Within r2SCAN+D3(BJ), CuC2NH2Br [P-1] (-1.2% biaxial strain in the (010) plane) is found to have a volume of 13.2 Å³ per atom. In the lab, unstrained CuC2NH2Br (P-1) shows a volume of 13.89 Å³/atom (120 K, diffraction).

rhombohedral Zr2VAl3 [R-3m] was studied in PET-OMat-S (machine-learned potential), where its elastic constant C44 equals 75.89 GPa, its Poisson's ratio (Hill average) equals 0.236, its longitudinal speed of sound in a polycrystal equals 6.297 km/s, its transverse speed of sound in a polycrystal equals 3.702 km/s and its elastic Debye temperature equals 468.0 K.

Within DD-RSH-CAM, rhombohedral CsBrF6 [R-3m] is found to have a calculated smallest direct gap of 8.155 eV.

Within DFT (PBEsol), monoclinic NiCu5 [P2/m] is found to have a density of states within about 0.2 eV of the Fermi level of 0.437 states/eV per atom.

trigonal MgYAu2Zn2 [P-3m1] was studied in r2SCAN+D3(BJ)-ATM+SOC, where its formation energy equals -0.63 eV per atom.

tetragonal TaPd2Ni [P4/mmm] ((001) biaxial strain, ε = -2.4%) was studied in r2SCAN+SOC, where its density of states within about 0.2 eV of the Fermi level equals 1.209 states/eV per atom, its largest spin moment on one atom equals 0.275 μB and its largest orbital moment on one atom, in size equals 0.077 μB.

Within DFT (PBEsol), tetragonal Nb2Rh2In [I4/mmm] is found to have a density of states within about 0.4 eV of the Fermi level of 0.831 states/eV per atom and a highest zone-centre vibration of the computed cell of 248.1 cm⁻¹.

Within DFT (r2SCAN), tetragonal KNiF2Cl2 [P4/mmm] (using the KTiF2Cl2 cell parameters) (remark: without LO-TO splitting) is found to have a highest zone-center phonon of 370 cm⁻¹.

Mo3WN4 [P-6m2] (-1.6% uniaxial strain along [11-20]) was studied in DFT (r2SCAN), where its lattice constant c equals 2.870 Å, its density equals 10.92 g/cm³, its mean distance to the nearest neighbour equals 2.155 Å, its shortest distance from W to its first shell of neighbours equals 2.159 Å, its longest distance from W to its first shell of neighbours equals 2.173 Å and its mean transverse strain equals 0.370 %.

Within DFT (PBEsol), ZnSb2 [I4122] is found to have a lowest optical phonon at the zone centre (negative if imaginary) of 41.78 cm⁻¹.

Within DFT (PBEsol), cubic Ru3Ga [Fm-3m] (using the Fe3Ga cell parameters) is found to have a calculated band gap of 0.00 eV.

Sn2PbSi [I-42d] (-1% uniaxial strain along [110]) was studied in MACE-MPA-0 (machine-learned potential) (remark: without LO-TO splitting), where its highest zone-center phonon equals 244 cm⁻¹.

Within DFT (r2SCAN), hexagonal Ti2VC2Si [P6_3mc] is found to have a formation energy of -0.86 eV per atom.

CuAuIn [Imma] was studied in PET-OMat-S (machine-learned potential), where its volume equals 19.7 Å³ per atom.

Within DFT (PBEsol), tetragonal Ti2ZnGa [I4/mmm] is found to have an elastic constant C13 of 111.8 GPa, an elastic constant C33 of 168.8 GPa, an elastic constant C44 of 116.8 GPa, a Drude plasma energy (mean over directions) of 4.010 eV, a Drude plasma energy (in the basal plane) of 4.455 eV and a Drude plasma energy (along c) of 2.925 eV.

Within PET-OMat-S (machine-learned potential), monoclinic Li2CdThTe4 [P2/m] is found to have a formation energy of -0.89 eV per atom.